Compound, Space group, Case, experiment, Theory, Remark, Result
Ca₃S₂Se, P-6m2, -, -, DFT (LDA), -, "relative permittivity εr (electronic contribution, averaged over directions) 5.531; direction-averaged n(0) 2.352; birefringence Δn (ne − no) 0.066"
PbSi7C8, P3m1, -1% uniaxial strain along [0001], -, MACE-MPA-0 (machine-learned potential), -, atomic volume 11 A^3/atom
Ca₅CdO₆, Cm, [100] axis strained uniaxially by +1.5%, -, DFT (PBEsol), -, atomic volume 16 A^3/atom
wurtzite ZnTe, -, -, "ZnTe (zincblende, F-43m): bulk modulus 51 GPa", BLYP, -, bulk modulus K 38 GPa
ordered Ge₀.₂₅Si₀.₇₅O₂, Pmmm, P = 15 GPa, -, DFT (LDA), -, orientationally averaged effective hole mass (harmonic average) 1.206 mₑ
SrHfMoO₆, F-43m, -, -, DFT (PBE), -, ε(0) 532
Hf2Pt2Se3S5, -, sheet, -, DFT (PBEsol), -, electron band mass 0.65 mₑ
Sc₂TiAlO₆, P4/mmm, -, -, DFT (r2SCAN), -, ρ 4.210 g/cm^3; average distance from each atom to its closest neighbor 1.993 Å; unit-cell parameter a 5.242 Å; lattice parameter c 3.743 Å; mean distance d_avg of the 12 nearest atoms from the Sc site 2.630 Å
β-Sn₃N₄, P6₃/m, -, -, DFT (LDA), -, atomic volume 16 A^3/atom
InN, F-43m, [110] axis strained uniaxially by -1.5%, unstrained InN (P63mc): volume 15.39 Å³/atom (diffraction), GFN1-xTB (tight binding), -, atomic volume 17 A^3/atom
Mo4SSe7, Cm, at 2 GPa, -, PBE+D3(BJ), -, orientationally averaged effective hole mass (harmonic average) 0.831 mₑ
Fe₃Pt₂Ni₅, C2/m, under biaxial strain of +4.5% in the (001) plane, -, DFT (PBE), -, net magnetization 1.2 μ_B/atom
anti-K2NiF4-type Ca₄As₂O, -, -, a = 4.537 Å, DFT (PBEsol), -, unit-cell parameter a 4.509 Å; lattice parameter c 15.28 Å; ρ 3.488 g/cm^3; average distance from each atom to its closest neighbor 2.551 Å; shortest O nearest-neighbour distance 2.254 Å; maximum first-shell bond length around oxygen 2.254 Å
DyCr5Fe2Cu5, Imm2, -, -, DFT (PBE), -, atomic volume 13 A^3/atom
Ba₂SnTiO₆, Fm-3m, under biaxial strain of +1% in the (001) plane, -, DFT (PBE), without LO-TO splitting, highest phonon wavenumber at q = 0 (without LO–TO splitting) 702 cm⁻¹
InAlN2, P3m1, on the lattice of InGaN2, -, SevenNet-0 (machine-learned potential), -, frequency of the lowest Γ-point optical mode (negative values denote imaginary frequencies) 68.05 cm⁻¹